With r2SCAN+rVV10, we obtain for hexagonal TlSb [P63mc, hexagonal] a volume per atom of 37 Å3/atom. As measured, TlSb (Pm-3m) has a volume of 28.76 Å³/atom (diffraction).